Simulation summary

Q: What does PBEsol give for akimotoite (MgSiO3)?
A: The average volume per atom is 8.8 Å3/atom.
As measured, MgSiO3 (R-3) has a volume of 8.75 Å³/atom (diffraction).